Simulation summary

compound & space group & case & measured & functional & remark & result \\
\hline
stannite Cu2CdGeTe4 & - & - & - & HSE06 & - & calculated largest energy gap near the Fermi level 0.756 eV; calculated HOMO-LUMO gap 0.756 eV \\
LiMnO2 & Fddd & zinc on the lithium site, 1 in 8 & - & optPBE-vdW & doubtful & calculated largest energy gap near the Fermi level 0.337 eV \\
MgHfO3 & R-3 & neutral Xe interstitial, 70-atom cell & - & DD-r²SCANH & - & calculated largest energy gap near the Fermi level 6.485 eV; calculated HOMO-LUMO gap 6.485 eV \\
GaAlSe3 & - & ultrathin sheet & - & HSE06 & - & calculated largest energy gap near the Fermi level 2.751 eV; calculated HOMO-LUMO gap 2.751 eV \\
CdZn3Te4 & P1 & mercury on the cadmium site, 1 in 4 & - & r2SCAN & - & calculated largest energy gap near the Fermi level 1.378 eV; calculated HOMO-LUMO gap 1.378 eV \\
monazite-type CaSO4 & - & neutral oxygen vacancy (site 3 of 4), 24-atom cell & - & RS-DDH & - & calculated largest energy gap near the Fermi level 8.716 eV; calculated HOMO-LUMO gap 8.716 eV \\
Rb3BiF6 & R3 & neutral Rb vacancy (site 2 of 3), 30-atom cell & - & HSE06 & - & calculated largest energy gap near the Fermi level 4.781 eV; calculated HOMO-LUMO gap 1.359 eV; total spin moment per cell 1 μB; maximum atom-resolved spin moment 0.192 μB \\
CrO2F2 & P2_1/c & selenium on the oxygen site (site 1 of 2), 1 in 16 & - & PBE0 & doubtful: a label or description may not fit the structure that was computed & calculated largest energy gap near the Fermi level 2.725 eV; calculated HOMO-LUMO gap 2.725 eV \\
Mg3MnO4 & Cmmm & neutral manganese vacancy, 32-atom cell & - & PBEsol+SOC & doubtful & calculated largest energy gap near the Fermi level 0.680 eV \\
SrAgCrSe3 & P2_1/m & neutral chromium vacancy, 24-atom cell & - & r²SCANh & doubtful: the moment doesn't fit the electron count, so bands are partly filled on this k-mesh & calculated largest energy gap near the Fermi level 0.778 eV; calculated HOMO-LUMO gap 0.000 eV; total spin moment per cell 7.499 μB; maximum atom-resolved spin moment 3.240 μB \\
GaAlO3 & Cm & neutral gallium antisite on the aluminum site (site 1 of 3), 30-atom cell & GaAlO3 (alloy, R-3c): band gap 6.45 eV (film, XPS energy-loss onset) & HLE16 & - & calculated largest energy gap near the Fermi level 3.956 eV; calculated HOMO-LUMO gap 3.956 eV \\
LiAgGa2S4 & I-4 & - & - & r2SCAN & - & calculated largest energy gap near the Fermi level 2.534 eV; calculated HOMO-LUMO gap 2.534 eV \\